First-principles data

Ti2CGe MAX phase in P63/mmc, +0.75% uniaxial strain along [0001] / DFT-r2SCAN / volume 13.3 A^3/atom
zincblende HgSe / DFT-PBEsol / volume 29.0 A^3/atom; vs experiment: volume = 27.98 Å³/atom (diffraction)
TaGa3 in I4/mmm, tetragonal / PET-OMat-S (machine-learned potential) / volume 16.0 A^3/atom; vs experiment: volume = 16.05 Å³/atom (diffraction)
rocksalt MgS, +2% biaxial strain in the (001) plane / DFT-PBEsol / volume 17.9 A^3/atom; vs experiment: unstrained MgS (Fm-3m): volume = 17.61 Å³/atom (diffraction)
KO3Br in R3m, rhombohedral / DFT-r2SCAN / volume 16.8 A^3/atom; vs experiment: volume = 16.95 Å³/atom (diffraction)
TaMo2 in I4/mmm, tetragonal / EAM (force field) / volume 16.3 A^3/atom
cuprite (Cu2O), at 4 GPa / DFT-PBEsol / volume 12.3 A^3/atom; vs experiment: Cu2O (Pn-3m) at ambient pressure: volume = 12.96 Å³/atom (diffraction)
YB6 in Pm-3m, cubic, at 7.5 GPa / DFT-PBEsol / volume 9.3 A^3/atom
MgO / DFT-PBEsol / volume 9.3 A^3/atom; vs experiment: volume = 9.34 Å³/atom (diffraction)
HfTa3C4 in P4/mmm, tetragonal / PET-MAD-S 1.6 (machine-learned potential) / volume 11.4 A^3/atom
alpha-Ta, -1.5% biaxial strain in the (001) plane / DFT-PBE / volume 18.1 A^3/atom; vs experiment: unstrained Ta (Im-3m): volume = 18.01 Å³/atom (diffraction)
MgAgSb in F-43m, at 3 GPa / DFT-PBEsol / volume 21.7 A^3/atom; vs experiment: MgAgSb (I-4c2) at ambient pressure: volume = 22.27 Å³/atom (diffraction)
SiSn in P-6m2 / DFT-PBEsol / volume 26.8 A^3/atom
α-Mg3Sb2 / PBE+D4 / volume 26.3 A^3/atom; vs experiment: volume = 26.18 Å³/atom (diffraction)
L12 ScAl3, at 5 GPa / DFT-PBEsol / volume 16.1 A^3/atom
C in R-3m, rhombohedral, -1.5% biaxial strain in the (0001) plane / rev-vdW-DF2 / volume 8.6 A^3/atom; vs experiment: unstrained C (Fd-3m): volume = 5.67 Å³/atom (313 K, diffraction)
InAlP2 in P-4m2, tetragonal / GFN1-xTB (tight binding) / volume 23.8 A^3/atom
CuAu-ordered GaAlAs2 in P-4m2 / PET-OMAD-S (machine-learned potential) / volume 22.8 A^3/atom
LiNiBC in P4/nmm, tetragonal / DFT-PBEsol / volume 10.7 A^3/atom
NbRh in P4/mmm, tetragonal / DFT (LDA) / volume 15.0 A^3/atom; vs experiment: volume = 15.38 Å³/atom (diffraction)
CsZnPS4 in I-4, tetragonal / PET-OMat-S+D3(BJ) (machine-learned potential) / volume 29.3 A^3/atom
CaZn2O3 in I4/mmm, tetragonal / SevenNet-0 (machine-learned potential) / volume 11.5 A^3/atom
zinc-blende BP in F-43m, -1% uniaxial strain along [111] / DFT (LDA) / volume 11.2 A^3/atom; vs experiment: unstrained BP (F-43m): volume = 11.77 Å³/atom (diffraction)
rock-salt KBr in Fm-3m / PET-OMAD-S (machine-learned potential) / volume 35.1 A^3/atom; vs experiment: volume = 35.94 Å³/atom (diffraction)
ZrGa2Al in Fm-3m, cubic / DFT-PBEsol / volume 17.6 A^3/atom
ZrTi3C4 in Pm-3m, cubic / DFT-PBEsol / volume 10.7 A^3/atom
B1 PbS / DFT-PBEsol / volume 25.6 A^3/atom; vs experiment: volume = 26.15 Å³/atom (diffraction)
ZnSiN2 in P3m1, +2% biaxial strain in the (0001) plane / PET-OMat-S (machine-learned potential) / volume 11.1 A^3/atom
hcp La, -2.25% biaxial strain in the (10-10) plane / DFT-r2SCAN / volume 36.8 A^3/atom; vs experiment: unstrained La (Fm-3m): volume = 37.03 Å³/atom (diffraction)
body-centered cubic K, at 4 GPa / DFT-PBE / volume 45.6 A^3/atom; vs experiment: K (Im-3m) at ambient pressure: volume = 75.62 Å³/atom (diffraction)
rocksalt LaP, -1.5% uniaxial strain along [001] / MACE-MPA-0 (machine-learned potential) / volume 27.5 A^3/atom; vs experiment: unstrained LaP (Fm-3m): volume = 27.34 Å³/atom (diffraction)
YScIn2N4 in R-3m, rhombohedral / DFT-r2SCAN / volume 12.8 A^3/atom